DFT results

Cd3Mg3S2Se4 (space group P3m1), ε_[11-20] = -1%, uniaxial by mTASK -> calculated band gap Eg 3.10 eV
bct In by GGA-PBEsol -> volume per atom 25.6 A^3/atom; vs experiment: volume 26.14 Å³/atom (diffraction)
CrB-type NbB, ε_[100] = +1%, uniaxial by r²SCAN -> calculated band gap Eg 0.00 eV; vs experiment: unstrained NbB (B_f, Cmcm): band gap 0 eV (a metal, no gap)
ordered GaP0.875Sb0.125 (space group I-42m) by GFN1-xTB (tight binding) -> volume per atom 23.2 A^3/atom
TiMnCoGa (space group F-43m), -2.4% (001) biaxial strain, out-of-plane dimension fixed by mTASK -> near-Fermi-level density of states (DOS, window half-width ≈ 0.2 eV) 0.462 states/eV per atom, ⟨vF⟩ 3.164 10⁵ m/s, spin polarization near EF -12.28 %, maximum atom-resolved spin moment 3.825 μB
HfNbS4 (space group P-3m1), ε_[1-100] = +1.6%, uniaxial by rVV10 -> near-Fermi-level density of states (DOS, window half-width ≈ 0.4 eV) 0.386 states/eV per atom, E_strained − E_unstrained 2.193 meV atom⁻¹, uniaxial tensile stress (negative in compression) 2.053 GPa
HfTaS3Se (space group Cm) by r2SCAN+D3(BJ) -> mass per unit volume 6.919 g/cc, mean distance to the closest neighbouring atom 2.502 Å, a-axis lattice constant 13.42 Å, b-axis lattice constant 3.501 Å, unit-cell parameter c 6.099 Å, cell angle beta (conventional cell) 116.4 deg
NpAu2Ge2 (space group I4/mmm) by HSE (remark: not the ground state) -> near-Fermi-level density of states (DOS, window half-width ≈ 0.2 eV) 0.654 states/eV per atom, spin polarization near EF 73.45 %, maximum atom-resolved spin moment 3.875 μB
brookite (TiO2), [001], [100] shear strain component = +5.4% by optPBE-vdW -> hole effective mass (harmonic mean over directions) 1.564 m_e; vs experiment: unstrained TiO2 (anatase, I41/amd): hole mass 0.8 m_e (298 K)
beta-Sn, ε_[001] = +2.4%, uniaxial by SG4 -> calculated band gap Eg 0.00 eV; vs experiment: unstrained Sn (I41/amd): band gap 0 eV (a metal, no gap)
cubic CsPbBr3, ε_[110] = -0.5%, uniaxial by SCAN -> hole effective mass (harmonic mean over directions) 0.164 m_e, E_strained − E_unstrained 0.055 meV atom⁻¹, uniaxial tensile stress (negative in compression) -0.074 GPa; vs experiment: unstrained CsPbBr3 (Pnma): hole mass 0.24 m_e (single crystal, angle-resolved photoelectron spectroscopy)
HfRhCoGa (space group F-43m), [110], [001] shear strain component = +1.2% by GGA-PBEsol -> net magnetic moment μ 0.22 Bohr magnetons per atom
C14H18Ag2Cl4N2 (space group C2/m), (001) in-plane biaxial strain of +1.5% by HISS (remark: doubtful) -> effective mass of electrons 1.38 m_e
BeHgCdS3 (space group Imm2) by MACE-MPA-0 (machine-learned potential) (remark: without LO-TO splitting) -> highest-frequency Γ mode without LO–TO splitting 476 1/cm
moganite (SiO2), ε_[100] = +1.5%, uniaxial by HSE06+BSE -> ground-state direct-exciton binding energy 1.128 eV, RI at 589 nm (incl. excitons) 1.598; vs experiment: unstrained SiO2 (quartz, P3121): refractive index 1.553 (at 589.3 nm, 293 K); unstrained SiO2 (α-quartz, P3121): exciton binding energy 0.6 eV (single crystal, approximate, absorption edge minus first exciton peak)
Ta2Zn3Al3 (space group Pmmm) by AM05 (remark: doubtful: it includes the strain energy of another functional's geometry) -> formation enthalpy -0.24 eV atom⁻¹